Calculated properties

cesium silver platinum fluoride (CsAgPtF$_{6}$) (space group #149) | r²SCAN-L | volume: 21 Å³/atom
tellurium(IV) oxide (TeO$_{2}$) (space group #19) | r²SCAN | volume: 16 Å³/atom [expt.: volume 15.23 Å³/atom (diffraction)]
Li2MnSnSe4 (space group I-4) | HSE | volume: 26 Å³/atom
Ti$_{3}$Co$_{2}$Cu$_{3}$ intermetallic (space group #189) | HSE | volume: 13 Å³/atom
Ir3Si2 (space group C2/m) | rev-vdW-DF2 | volume: 14 Å³/atom
MgLiAgTiSe$_{4}$ (space group #82) | LDA | volume: 24 Å³/atom
zirconium niobium carbide (Zr$_{2}$NbC$_{3}$) (space group #139) | GGA-PBEsol | volume: 12 Å³/atom
indium gallium aluminum antimonide (InGa$_{2}$Al$_{3}$Sb$_{6}$) (space group #156) | HSEsol | volume: 29 Å³/atom
niobium trialuminide (NbAl$_{3}$) (space group #166) | LDA | volume: 15 Å³/atom
ordered Zr$_{0.25}$Hf$_{0.75}$C (space group #65) | GGA-PBEsol | volume: 12 Å³/atom
LaRu2SiAs (space group I4mm), at 2 GPa | GGA-PBEsol | volume: 17 Å³/atom
TaV2MoO6 (space group R3), at 5 GPa | HSE (remark: doubtful) | volume: 11 Å³/atom